Simulation summary

Within LDA, B2 RhFe (at the lattice parameters of RhGa) is found to have a bulk elastic modulus of 193 GPa.
Within HSE06, Y5N (R-3m, rhombohedral) (uniaxially strained by -1.5% along [1-100]) is found to have a density of states N(E) averaged over approximately E_F ± 0.2 eV of 0.822 states/eV per atom, a strain energy per atom of 1.802 meV per atom and a uniaxial stress σ (positive in tension) of -1.435 GPa.
CaRhFeAsP (Imm2, orthorhombic) was studied in r²SCAN, where its longest As bond length in the first coordination shell equals 2.996 Å.
Within B3PW91, LiHg2AlSe4 (I-42m, tetragonal) is found to have a computed E_g of 1.90 eV.
NbRu4Al3 (I4_1/amd, tetragonal) was studied in GGA-PBEsol, where its cell volume per atom equals 13.8 Å^3/atom.
CdZnSSe (P63mc) (-2% biaxial strain in the (10-10) plane) was studied in HSE06, where its computed E_g equals 2.27 eV. In the lab, Cd0.5Zn0.5S0.5Se0.5 (wurtzite, P63mc) shows a band gap of 2.43 eV (film, 300 K, optical transmission).
Within GGA-PBEsol, ZrPd (P4/nmm, tetragonal) (at the lattice parameters of NbPd) (remark: doubtful) is found to have a mean Fermi speed of 3.706 10⁵ m/s.
V2CSb (P6_3/mmc, hexagonal) was studied in GGA-PBEsol, where its enthalpy of formation equals -0.38 eV atom⁻¹.
K3LuH2F4 (C2/m, monoclinic) was studied in r²SCAN, where its cell volume per atom equals 18.9 Å^3/atom.
Ca2CdO3 (C2/m, monoclinic) was studied in HSE06, where its computed E_g equals 3.89 eV.
Y2Mn3CoSi4 (P-4m2, tetragonal) was studied in GGA-PBEsol, where its D_calc equals 5.723 g cm⁻³, its mean nearest-neighbour distance equals 2.445 Å, its length of lattice vector a equals 3.863 Å, its c-axis lattice parameter equals 9.994 Å and its average Co-site bond length (4 nearest neighbors) equals 2.276 Å.
Sc2HfNiCu2Al3 (Amm2, orthorhombic) ((001)-plane biaxial strain: +3.6%, cell clamped out of plane) was studied in r²SCAN, where its density of states N(E) averaged over approximately E_F ± 0.2 eV equals 0.599 states/eV per atom, its strain energy per atom equals 32.20 meV per atom and its mean in-plane stress σ_∥ (positive = tensile) equals 8.218 GPa.
Within GGA-PBEsol, BaSeF6 (C2, monoclinic) is found to have an average Se-site bond length (4 nearest neighbors) of 1.886 Å.
ScGaAlN3 (P3m1, trigonal) was studied in GGA-PBEsol, where its θ_D^el equals 807.2 K.
Within MACE-MPA-0 (machine-learned potential), Pb3ZrTiRuO9 (Amm2) is found to have a cell volume per atom of 13.7 Å^3/atom.
ScZr4TiSi4 (P4/m, tetragonal) was studied in r²SCAN, where its C33 equals 210.1 GPa, its C44 equals 117.0 GPa, its polycrystalline Poisson's ratio ν (Hill average) equals 0.222, its longitudinal wave speed c_L in a polycrystal equals 6.998 km/s, its S-wave velocity of the polycrystalline material equals 4.183 km/s and its θ_D^el equals 523.6 K.
stannite Cu2ZnSiTe4 (biaxially strained by +0.8% in the (001) plane) was studied in M06-HF, where its computed E_g equals 5.77 eV. As measured, unstrained Cu2ZnSiTe4 (tetragonal, I-42m) has a band gap of 1.47 eV.
Sn3SSe5 (Cm, monoclinic) was studied in r2SCAN+rVV10, where its enthalpy of formation equals -0.46 eV atom⁻¹.
Zr2AuNiCu2In2 (P-4m2, tetragonal) was studied in BLYP, where its density of states N(E) averaged over approximately E_F ± 0.2 eV equals 0.241 states/eV per atom.
Within PBE0, K2SI3Br3 (Fmm2, orthorhombic) is found to have a computed lowest direct band-gap energy E_dir of 2.269 eV and a median optical transition energy E_med of 4.050 eV.
HfZr3Sn2As2 (P3m1, trigonal) was studied in SevenNet-0 (machine-learned potential) (remark: without LO-TO splitting), where its top zone-centre optical mode equals 198 cm-1.
Within rSCAN, NaAlSiSe4 (I-4) (remark: doubtful) is found to have an electron band mass of 1.51 m_e.
ScInTe3 (Cmc2_1, orthorhombic) (uniaxially strained by -3% along [100]) was studied in rev-vdW-DF2, where its strain energy per atom equals 4.904 meV per atom and its uniaxial stress σ (positive in tension) equals -1.607 GPa.
HfPt3Se5Te3 (P3m1, trigonal) was studied in SCAN+rVV10 (remark: doubtful: it includes the strain energy of another functional's geometry), where its enthalpy of formation equals -0.57 eV atom⁻¹.
Within HSE06, TaMo (Fd-3m, cubic) is found to have a polycrystalline Poisson's ratio ν (Hill average) of 0.411, a longitudinal wave speed c_L in a polycrystal of 4.713 km/s, a S-wave velocity of the polycrystalline material of 1.835 km/s and a θ_D^el of 243.2 K.
Within r²SCAN, CsCoC4O4 (I-4, tetragonal) (biaxially strained by -1% in the (001) plane) is found to have a cell volume per atom of 18.2 Å^3/atom.
PtPd3Ni4 (I4/mmm, tetragonal) (biaxially strained by -3% in the (001) plane) was studied in EAM (force field), where its strain energy per atom equals 10.79 meV per atom and its mean in-plane stress σ_∥ (positive = tensile) equals -4.874 GPa.
LiRhS2 (R-3m, rhombohedral) was studied in DSH, where its computed lowest direct band-gap energy E_dir equals 2.361 eV.
Within PBEsol+DMFT, TiIrCoAl (F-43m, cubic) is found to have a maximum PM-phase persistent d-shell moment of 0.706 Bohr magnetons, a maximum instantaneous local moment of a d shell of 1.543 Bohr magnetons and a quasiparticle mass renormalization of 2.200.
NaHgPS4 (I-4) was studied in r²SCAN, where its enthalpy of formation equals -0.56 eV atom⁻¹.
Cd4Zn2S3Te3 (P3m1, trigonal) was studied in AM05 (remark: doubtful: the gap is so narrow that the bands may be inverted), where its electron band mass equals 0.09 m_e.
C5H5F3GaN (P2_1/c, monoclinic) was studied in rVV10, where its D_calc equals 2.167 g cm⁻³, its mean nearest-neighbour distance equals 1.297 Å, its length of lattice vector a equals 4.915 Å, its cell parameter along the b axis equals 15.53 Å, its c-axis lattice parameter equals 8.812 Å and its cell angle beta (conventional cell) equals 110.3 °.